Within r²SCAN, AuLaSi (P63/mmc) is found to have a lattice parameter a of 4.371 Å, a unit-cell edge length c of 8.485 Å, a ρ_calc of 8.608 g/cm^3 and a ⟨d_NN⟩ of 2.782 Å.
Within LDA, SnCGeSi5 (Pmm2) (+6.75% shear strain between [001] and [010]) is found to have a density of electronic states g(E) within roughly 0.2 eV on either side of the Fermi level of 0.088 states/eV per atom.
AgRb3Br2 (I4/mmm) was studied in MS0, where its average electron effective mass equals 0.49 mₑ.
L12 TiPd3 (Pm-3m) (+1.5% biaxial strain in the (111) plane) was studied in MEAM (force field), where its lowest zone-center optical phonon frequency (negative if imaginary) equals 124.6 1/cm.
Within r²SCAN, NbTaLa2O8 (Cm) is found to have a ρ_calc of 6.875 g/cm^3, a ⟨d_NN⟩ of 2.018 Å, a lattice parameter a of 14.67 Å, a cell length b of 3.951 Å, a unit-cell edge length c of 5.664 Å and a β (conventional cell) of 90.13 °.
Within PET-MAD-S 1.6 (machine-learned potential), ScK2F5 (P4/mmm) is found to have a formation energy from the elements of -3.66 eV/atom.
Within r2SCAN+D3(BJ), beryllia (I4/m) is found to have a static k value of 6.0. Measurements on BeO (P63mc) find a static permittivity of 6.5 (ceramic, at 1 MHz).
CrB-type tantalum monoboride (+1.5% strain applied along the [001] axis) was studied in r²SCAN, where its lattice parameter a equals 3.263 Å, its cell length b equals 8.667 Å, its unit-cell edge length c equals 3.203 Å, its ρ_calc equals 14.06 g/cm^3, its ⟨d_NN⟩ equals 2.158 Å and its minimum first-shell distance around Ta equals 2.401 Å. Experimentally, TaB (Cmcm) has a = 3.279, b = 8.67, c = 3.155 Å (polycrystal, X-ray diffraction, on the paper's own axes). Experimentally, unstrained TaB (orthorhombic, Cmcm) has a density of 14.2 g/cm³ (298 K).
CuCaCN (P4/nmm) was studied in GGA-PBEsol, where its density of electronic states g(E) within roughly 0.2 eV on either side of the Fermi level equals 0.358 states/eV per atom, its G_H equals 70.59 GPa, its E_Hill equals 180.2 GPa, its elastic modulus C11 equals 195.2 GPa, its elastic modulus C12 equals 126.2 GPa and its elastic modulus C13 equals 67.55 GPa.
Within HSE06+D3, TiCl4 (I-42m) is found to have a lattice parameter a of 5.539 Å, a unit-cell edge length c of 10.58 Å, a ρ_calc of 1.941 g/cm^3 and a ⟨d_NN⟩ of 2.163 Å. Experiment gives TiCl4 (phase not stated) a density of 2.06 g/cm³ (194 K, solid).
cuprite copper(I) oxide was studied in rigid-ion Morse (force field), where its atomic volume equals 13.0 Å³/atom. In the lab, Cu2O (Pn-3m) shows a volume of 12.97 Å³/atom (diffraction).
GaSe (Pnnm) was studied in GGA-PBEsol, where its atomic volume equals 25.7 Å³/atom. As measured, GaSe (P63/mmc) has a volume of 24.13 Å³/atom (diffraction).
Within AM05, Nb2Ag (I4/mcm) (remark: doubtful: the average over energy may be far from the value at the Fermi level itself, and can even change the other way) is found to have a density of electronic states g(E) within roughly 0.2 eV on either side of the Fermi level of 1.166 states/eV per atom.
AlPdRuMn (F-43m) (cell parameters taken from MnRuNiAl) was studied in HSE, where its density of electronic states g(E) within roughly 0.2 eV on either side of the Fermi level equals 0.397 states/eV per atom, its spin polarization ratio near the Fermi energy equals 52.48 % and its maximum local spin moment equals 4.090 μ_B.
InKH2F4 (I422) was studied in mBJ, where its average electron effective mass equals 1.15 mₑ.
cesium hexafluoroosmate(V) (R-3m) was studied in HSE, where its atomic volume equals 19.8 Å³/atom.
Cu5La (F-43m) was studied in HSE, where its density of electronic states g(E) within roughly 0.2 eV on either side of the Fermi level equals 0.358 states/eV per atom.
Within GGA-PBEsol, SrNiSeO6 (P312) (remark: without LO-TO splitting) is found to have a maximum zone-center phonon frequency (no LO-TO splitting) of 699 1/cm.
Within PET-OMAD-S (machine-learned potential), In2HfCl2Br4 (C2/m) (remark: without LO-TO splitting) is found to have a maximum zone-center phonon frequency (no LO-TO splitting) of 294 1/cm.
TiGe3C4 (P3m1) was studied in r²SCAN, where its ρ_calc equals 5.303 g/cm^3, its ⟨d_NN⟩ equals 1.989 Å, its lattice parameter a equals 3.252 Å, its unit-cell edge length c equals 10.73 Å and its average of the 4 shortest interatomic distances from the Ge site equals 1.988 Å.
Sn3Cd5Se8 (R-3m) was studied in r²SCAN, where its density of electronic states g(E) within roughly 0.4 eV on either side of the Fermi level equals 0.136 states/eV per atom.
Within r2SCAN+D3(BJ), PdSrH4 (Immm) is found to have a highest Γ-point phonon frequency of the simulation cell of 1971 1/cm.
Within optPBE-vdW, Ag2WNbTa2 (Cmmm) is found to have a formation energy from the elements of 0.29 eV/atom.
SnHgK2Se4 (I-42m) (at a pressure of 4 GPa) was studied in PET-OMAD-S (machine-learned potential), where its atomic volume equals 24.3 Å³/atom. Experiment gives SnHgK2Se4 (I-42m) at ambient pressure a volume of 28.27 Å³/atom (diffraction).
ordered AlAs0.4Sb0.6 (R3m) was studied in evGW@r2SCAN, where its calculated band gap E_g equals 1.44 eV.
Hg3CdTeSe3 (Cm) was studied in HISS, where its average electron effective mass equals 0.04 mₑ.
gallium tantalate (C2/m) was studied in r²SCAN, where its ρ_calc equals 7.008 g/cm^3, its ⟨d_NN⟩ equals 1.888 Å, its lattice parameter a equals 12.49 Å, its cell length b equals 3.803 Å, its unit-cell edge length c equals 6.598 Å and its β (conventional cell) equals 107.9 °.
TiWSiC3 (P3m1) was studied in HSE, where its formation energy from the elements equals 0.12 eV/atom.
Os2BaO6 (P-31m) was studied in HSE, where its bulk modulus equals 103 GPa.
Within r²SCAN, nickel(II) tungstate (P2/c) (biaxially strained by -3% in the (100) plane) (remark: not the ground state) is found to have a lowest zone-center optical phonon frequency (negative if imaginary) of 103.7 1/cm.
Within GGA-PBEsol, CdCs2SeS (Ima2) is found to have an average electron effective mass of 0.27 mₑ.
RhNaS2 (P-3m1) was studied in WC, where its average electron effective mass equals 0.36 mₑ.